HT-GePtTi, +1.5% shear strain between [001] and [100] by r2SCAN meta-GGA (remark: doubtful: the average over energy may be far from the value at the Fermi level itself, and can even change the other way) → density of states within about 0.4 eV of the Fermi level 0.401 states/eV per atom
monoclinic S4SnTe (P2/m), +4.5% shear strain between [100] and [010] by HSE06+D3 → computed band gap 1.33 eV
tetragonal Ca2Cu6P5 (I4/mmm) by r2SCAN+D3(BJ) → computed band gap 0.00 eV; vs measured: band gap 0 eV (a metal, no gap)
Hf3NbCN2 (Imm2) by DFT (PBEsol) → density of states within about 0.2 eV of the Fermi level 0.436 states/eV per atom
trigonal B6NP3Sb2 (P3m1) by LAK → energy of formation 0.19 eV/atom
cubic DyLi2Pb (Fm-3m) by r2SCAN meta-GGA → density of states within about 0.2 eV of the Fermi level 1.933 states/eV per atom, mean Fermi velocity 0.674 10⁵ m/s, spin polarisation near the Fermi level -84.43 %, largest spin moment on one atom 4.355 μB
hexagonal AsBa2BiCu2 (P-6m2) by DFT (PBEsol) → volume 26.9 Å³/atom
cubic IrSbTe (P213), +2% biaxial strain in the (111) plane by r2SCAN meta-GGA (remark: doubtful: two programs disagree under PBEsol) → mean electron mass 0.72 m_e
HgAlSbS (R3m) by TASK → mean electron mass 0.13 m_e
TaNb3As2P2 (Cm) by r2SCAN meta-GGA → shortest distance from P to its first shell of neighbours 2.526 Å, longest distance from P to its first shell of neighbours 2.557 Å
hexagonal Co6Ge6Hf (P6/mmm), -1.6% biaxial strain in the (10-10) plane by r2SCAN meta-GGA → density of states within about 0.4 eV of the Fermi level 0.550 states/eV per atom, energy relative to the unstrained cell 9.224 meV/atom, mean in-plane stress, positive in tension -7.431 GPa
rhombohedral AlCu4Ni2 (R3m) by r2SCAN meta-GGA → density of states within about 0.2 eV of the Fermi level 0.610 states/eV per atom, largest spin moment on one atom 0.525 μB
trigonal Se7TeVW3 (P3m1) by HSE12s → net moment 0.09 μB/atom
monoclinic AsFO (P21), -0.5% biaxial strain in the (010) plane by rev-vdW-DF2 → hole mass (harmonic mean over directions) 1.839 m_e, energy relative to the unstrained cell 0.261 meV/atom, mean in-plane stress, positive in tension -0.155 GPa
In3Bi3Te5Se (Cm) by r2SCAN meta-GGA → computed band gap 0.48 eV
rhombohedral MoN5Ti3V (R3m) by r2SCAN meta-GGA → volume 9.4 Å³/atom
trigonal HfSe10Sn4 (P-3m1) by SevenNet-0+D3(BJ) (machine-learned potential) (remark: doubtful: it relaxed to a cell whose proportions differ from the given one's by over 8%) → shear modulus (Hill average) 15.14 GPa, Young's modulus (Hill average) 39.98 GPa, elastic constant C11 89.01 GPa, elastic constant C12 36.95 GPa, elastic constant C13 20.36 GPa, elastic constant C33 38.21 GPa
tetragonal PtW8 (I4/mmm) by SevenNet-l3i5 (machine-learned potential) → volume 16.3 Å³/atom
orthorhombic Fe2O4Sr (Imma) by rigid-ion Morse (force field) (remark: doubtful: it relaxed to a cell whose proportions differ from the given one's by over 8%) → bulk modulus 145 GPa
orthorhombic ordered BeAg2Si0.5Ge0.5Se4 (Amm2) by DFT (PBEsol) → energy of formation -0.29 eV/atom
rhombohedral HfLa2MgO6 (R-3) by r2SCAN meta-GGA → volume 13.0 Å³/atom
rhombohedral AlAsMgSe (R3m) by r2SCAN meta-GGA → energy of formation -1.00 eV/atom
V3WFe2 (P4/mmm) by DFT (PBEsol) → density 9.882 g/cm³, mean distance to the nearest neighbour 2.521 Å, lattice constant a 2.949 Å, lattice constant c 8.663 Å, mean distance from the V site to its 14 nearest neighbours 2.705 Å
BaSrNb4O12 (P2/m), +1.2% biaxial strain in the (100) plane by DFT (PBEsol) (remark: doubtful) → hole mass (harmonic mean over directions) 1.717 m_e
hexagonal LaRbS2 (P63/mmc) by r2SCAN meta-GGA → volume 30.8 Å³/atom; vs measured: LaRbS2 (R-3m): volume 30.54 Å³/atom (293 K, diffraction)
trigonal Al4As3Ga2Sb3 (P3m1) by r2SCAN+D3(BJ) → median energy of the optical transitions 4.151 eV
tetragonal B2Co9Ge4 (I-42m), +3% uniaxial strain along [001] by PBEsol+DMFT → largest lasting moment of a d shell in the paramagnet 0.290 μB, largest instantaneous moment of a d shell 1.428 μB, mass enhancement of the quasiparticles 1.573
KPbF3 (Pm-3m) by DFT-LDA → computed smallest direct gap 2.761 eV
hexagonal Au2BaSi (P63/mmc) by HISS → density of states within about 0.2 eV of the Fermi level 0.320 states/eV per atom
orthorhombic BiLa4Te3 (Cmmm) by PET-MAD-S 1.6 (machine-learned potential) → volume 34.4 Å³/atom
orthorhombic GaTe2Tl (Ama2), on the lattice of CsGaTe2 by HSE06 hybrid DFT → mean electron mass 0.59 m_e
tetragonal Cd4SSb2 (I4/mmm) by r2SCAN meta-GGA → volume 27.8 Å³/atom